First-principles data

## AuLaSe₂ (Pnnm, #58), biaxially strained by -3% in the (010) plane
MN15 results
computed VBM–CBM gap: 3.5 eV

## SnSrK₂Te₄ (I-42m, #121)
PBEsol results
lowest optical-branch frequency at the BZ center (negative for an imaginary mode): 48.39 cm-1

## SnCoMn₂ (F-43m, #216), +1.2% strain applied along the [111] axis
optB88-vdW results
net magnetic moment μ: 1.9 μ_B/atom
measured: unstrained SnCoMn2 (F-43m): saturation moment per atom 0.745 μB (polycrystal, 5 K, SQUID)

## LaRb₃Cl₆ (R-3, #148)
LDA results
hole eff. mass (directional harmonic avg.): 3.956 m0